Simulation summary

r2SCAN+D3(BJ) run on InGaSSe [R3m], sheet, 2 layers finished: cleavage energy = 0.28 J/m2
PBE0@PBE run on orthorhombic GeSi₅ [Imm2, #44], (010) face, H-capped slab of thickness 5.8 Å finished: CBM depth below vacuum = 2.64 eV
DFT (PBEsol) run on orthorhombic HfPtGe₂ [Pmn2₁, #31], (100) face, film 3.9 angstroms in thickness (remark: doubtful: it includes the strain energy of another functional's geometry) finished: surface energy γ = 1.46 J/m2
DFT (PBE) run on rutile-type RuO₂, Nb substituting for Ru, 1/8 substitution (remark: doubtful: it includes the strain energy of another functional's geometry) finished: ΔE_sub = -4.73 eV
MACE-MPA-0 (machine-learned potential) run on tetragonal ordered Zr₀.₅Ti₀.₅O₂ [I4̄m2, #119] finished: mean atomic volume = 13.4 Å3/atom
DFT (PBE) run on Co2ZrSi2 [I4/mmm], (100) surface, 3.7 Å film finished: workfunction = 4.62 eV
hybrid DFT (HSE06) run on trigonal MgGeN₂ [P3m1, #156], (112̄0) face, film 6.4 angstroms in thickness finished: calculated Eg = 2.24 eV [lab value: MgGeN2 (Pna21): band gap = 4.28 eV (film, optical transmittance)]
DFT (r2SCAN) run on SnO2 [I-42d], neutral Sn vacancy, 24-atom cell finished: mean radial displacement of the defect's first coordination shell (positive outward) = -0.550 angstrom, max. displacement of host atoms = 0.754 angstrom
vdW-DF-cx run on orthorhombic CoAuSi₂ [Pmn2₁, #31], (100) face, film 7.0 angstroms in thickness finished: calculated Eg = 0.00 eV
DFT (PBE) run on rhombohedral ordered Na₀.₅Li₀.₅NbO₃ [R3, #146] finished: unit-cell parameter a = 5.326 angstrom, lattice parameter c = 15.12 angstrom
PBEsol+D3(BJ) run on monoclinic Sb₃AsO₆ [P2₁, #4] finished: electron effective mass m* = 1.14 m0
PBE+D3 run on rhombohedral Bi₃Se₄ [R3̄m, #166], As substituting for Bi (site 1 of 2), 1/12 substitution (remark: doubtful: it includes the strain energy of another functional's geometry) finished: ΔE_sub = 0.80 eV
WC run on hexagonal Cu₆GaSn [P6̄m2, #187], neutral H interstitial defect, periodic cell with 24 atoms finished: N(E) within ~0.4 eV of EF = 0.284 states/eV per atom
DFT (r2SCAN) run on monoclinic ordered NbAs₀.₇₅P₀.₂₅ [Cm, #8], (010) face, film 6.8 angstroms in thickness finished: surface energy γ = 2.15 J/m2
DFT (PBEsol) run on MgZnGe2O6 [R3] finished: theoretical density = 5.575 g/cm³, mean nearest-neighbour distance = 1.903 angstrom, unit-cell parameter a = 4.969 angstrom, lattice parameter c = 13.83 angstrom, mean Ge–neighbor distance (6 nearest neighbors) = 1.912 angstrom
DFT (r2SCAN) run on orthorhombic TaMo₂ReS₈ [Pmm2, #25], neutral Re interstitial, periodic cell with 24 atoms finished: calculated E_gap (HOMO-LUMO) = 0.000 eV
WC run on Na3PS4, (001) film, about 14 Å thick (on the ordered crystal's own axes) finished: VBM depth below vacuum = 5.72 eV
rev-vdW-DF2 run on alpha-SnO [P4/nmm] finished: mean atomic volume = 17.9 Å3/atom [lab value: volume = 17.46 Å³/atom (diffraction)]
MACE-MPA-0 (machine-learned potential) run on ScAuGe [P63mc] finished: mean atomic volume = 18.9 Å3/atom [lab value: volume = 18.34 Å³/atom (diffraction)]
DFT (PBE) run on LiGaSSe [P3m1] finished: mean atomic volume = 18.3 Å3/atom
DFT (PBEsol) run on Na2H6SeSO10 [P1] finished: electron effective mass m* = 0.87 m0
DFT (PBEsol) run on PtAgCu2 [Pmm2], (110) surface, 8.8 Å film finished: workfunction = 5.02 eV
vdW-DF-cx run on monoclinic HfVTe₄ [P2/m, #10], Bi substituting for vanadium, 1/4 substitution finished: N(E) within ~0.4 eV of EF = 0.543 states/eV per atom, electron spin polarization in an energy window around EF = 51.78 %, total spin moment per cell = 3.359 Bohr magnetons, highest spin moment of any atom = 1.546 Bohr magnetons
DFT (PBEsol) run on rhombohedral GeSiCSn [R3m, #160], (112̄0) face, film 3.8 angstroms in thickness finished: calculated Eg = 0.79 eV
DFT (LDA) run on monoclinic ordered Al₀.₂₅Ga₀.₇₅N [Cm, #8], (010) face, film 6.3 angstroms in thickness finished: CBM depth below vacuum = 4.00 eV
DFT (PBE) run on orthorhombic VNbN₂ [Cmc2₁, #36], (110) face, film 3.9 angstroms in thickness (remark: doubtful: it includes the strain energy of another functional's geometry) finished: surface energy γ = 2.54 J/m2
DFT (LDA) run on monoclinic SnPtSe₄ [P2/m, #10], Sb substituting for Se (next to 1 Pt and 2 Sn), 1/16 substitution finished: N(E) within ~0.4 eV of EF = 0.263 states/eV per atom
DFT (r2SCAN) run on rhombohedral ordered In₀.₆Ga₀.₄P₀.₄As₀.₆ [R3m, #160], (112̄0) face, film 8.2 angstroms in thickness finished: CBM depth below vacuum = 3.83 eV
DFT (LDA) run on orthorhombic PdNiSi₂ [Pmn2₁, #31], (010) face, film 16.0 angstroms in thickness finished: calculated Eg = 0.00 eV
SevenNet-0 (machine-learned potential) run on TiAl4 [Immm], neutral Al-on-Ti antisite, 35-atom cell, Al-rich finished: ΔEf = -0.59 eV
DFT (LDA) run on monoclinic AlNbO₄ finished: mean atomic volume = 11.5 Å3/atom
DFT (r2SCAN) run on monoclinic Ge₂Si₇C₃ [Cm, #8], neutral vacant Si site (site 7 of 7), periodic cell with 36 atoms finished: max. displacement of host atoms = 0.355 angstrom